Simulation summary

r2SCAN gives Pb3Zn2S2Te3 (Imm2) a calculated smallest direct gap of 0.745 eV.
DD-RSH-CAM gives Al4CO4 (Cmc21, orthorhombic) (shear strain of +2.25% between the [010] and [100] directions) a calculated smallest direct gap of 6.649 eV and a median energy of the optical transitions of 12.21 eV.
r2SCAN+D3(BJ)-ATM gives C12H16CdN2O8 (C2/m, monoclinic) (under 1.5 GPa pressure) a calculated smallest direct gap of 3.787 eV.
HSE06+D3 gives C2H5N11O2 (P-1, triclinic) (under 3 GPa pressure) a calculated smallest direct gap of 3.084 eV.
DD-RSH-CAM gives alpha-CO (under 2 GPa pressure) a calculated smallest direct gap of 11.64 eV.
r2SCAN+SOC predicts that Mo3Se2S2Te2 (Cm, monoclinic) has a calculated smallest direct gap of 1.305 eV.
M06-2X predicts that double perovskite Sr2AlNbO6 has a calculated smallest direct gap of 7.979 eV.
HSE06 gives AlSiO3 (P-31m) (+2% uniaxial strain along [1-100]) a calculated smallest direct gap of 6.987 eV, a hole mass (harmonic mean over directions) of 0.790 m_e, an energy relative to the unstrained cell of 4.270 meV/atom and a uniaxial stress, positive in tension of 6.302 GPa.
rVV10 gives ordered ZrSe1.25S0.75 (Pm, monoclinic) a calculated smallest direct gap of 0.465 eV.
HISS gives Sr2ZnPBi (P21/m, monoclinic) a calculated smallest direct gap of 1.065 eV and a hole mass (harmonic mean over directions) of 0.142 m_e.
In experiments on AlN (F-43m), the smallest direct gap is 5.93 eV (film, spectroscopic ellipsometry). r2SCANh gives AlN (Fm-3m) (+1.5% uniaxial strain along [001]) a calculated smallest direct gap of 7.206 eV.
rVV10 predicts that C4H9PO4S (Pc, monoclinic) (under uniaxial strain of +1% in the [001] direction) has a calculated smallest direct gap of 3.794 eV.
r2SCAN0 gives Sc2Se2Te (Immm, orthorhombic) (biaxially strained by -1% in the (001) plane) a calculated smallest direct gap of 3.008 eV.
LDA predicts that BaRuO3 (P21/m, monoclinic) (with the lattice vectors of SrRuO3) has a calculated smallest direct gap of 0.689 eV.
HSE06 gives KHI2 (R-3m, rhombohedral) a calculated smallest direct gap of 4.750 eV, a shear modulus (Hill average) of 1.26 GPa, a Young's modulus (Hill average) of 3.56 GPa, an elastic constant C11 of 7.82 GPa, an elastic constant C12 of 5.51 GPa and an elastic constant C13 of 6.90 GPa.
When Ge0.9Sn0.1 (alloy, Fd-3m) is measured, the smallest direct gap is 0.53 eV (film, 59 nm, 82 K, photovoltage spectroscopy). OFR2 gives Ge9Sn (I-4) (remark: doubtful: the gap is so narrow that the bands may be crossed or inverted) a calculated smallest direct gap of 0.106 eV.
LDA predicts that SrPb5Te6 (C2/m) (+1.5% biaxial strain in the (001) plane) has a calculated smallest direct gap of 1.100 eV.
WC predicts that ScAu3O6 (P-1, triclinic) has a calculated smallest direct gap of 1.012 eV.
vdW-DF-C09 predicts that Pb2GeO4 (P21/c) has a calculated smallest direct gap of 2.684 eV.
HSE06 predicts that CSe2 (P42/mnm, tetragonal) (under 6 GPa pressure) has a calculated smallest direct gap of 1.942 eV.
Experimentally, SiO2 (P42/mnm) has an optical gap of 8.75 eV (single crystal, 290 K, optical absorption threshold). HSE06 gives fluorite-type SiO2 (Fm-3m, cubic) a calculated smallest direct gap of 3.608 eV and an energy relative to the C2/m structure of 1160 meV/atom.
When In0.5Al0.5N (alloy, wurtzite, P63mc) is measured, the optical gap is 2.56 eV (film, sputtered on sapphire, degenerate n-type 10^20-10^21 cm-3, Burstein-Moss shifted). LDA gives ordered In0.5Al0.5N (P-4m2, tetragonal) (under 2 GPa pressure) a calculated smallest direct gap of 1.219 eV.
GW (G0W0 from PBE) gives CaZrPb2O6 (P4mm, tetragonal) a calculated smallest direct gap of 2.169 eV.
HSE06+D3 predicts that In7GaSe4S4 (P3m1, trigonal) (under 1 GPa pressure) has a calculated smallest direct gap of 1.411 eV.
HSE06 gives TiPt2S6 (P-31m, trigonal) a calculated smallest direct gap of 1.674 eV.
TM gives LaSiO (R-3m) a calculated smallest direct gap of 0.794 eV.
In experiments on CaV2O4 (calcium ferrite type, Pnma), the optical gap is 0.07 eV (polycrystal, optical conductivity). HSE06 predicts that CaV2O4 (Cmcm, orthorhombic) (remark: not the ground state; doubtful) has a calculated smallest direct gap of 0.402 eV.
When BeSe (zincblende, F-43m) is measured, the smallest direct gap is 5.5 eV (direct gap at zone centre). LDA predicts that B8 BeSe has a calculated smallest direct gap of 2.378 eV.
HSE06 gives Zn2HfSe4 (I-42m, tetragonal) a calculated smallest direct gap of 2.752 eV.
RS-DDH gives S (P3221) a calculated smallest direct gap of 3.942 eV.
Experiment gives SrHfO3 (Pnma) a band gap of 6.1 eV (film, spectroscopic ellipsometry). r2SCAN0 predicts that tetragonal SrHfO3 (I4/mcm, tetragonal) (under uniaxial strain of +1.5% in the [110] direction) has a calculated smallest direct gap of 6.753 eV.
HSE06 predicts that CdAl4Sb4Se (R3m, rhombohedral) (under uniaxial strain of +2.4% in the [11-20] direction) has a calculated smallest direct gap of 1.447 eV, an energy relative to the unstrained cell of 3.955 meV/atom and a uniaxial stress, positive in tension of 1.821 GPa.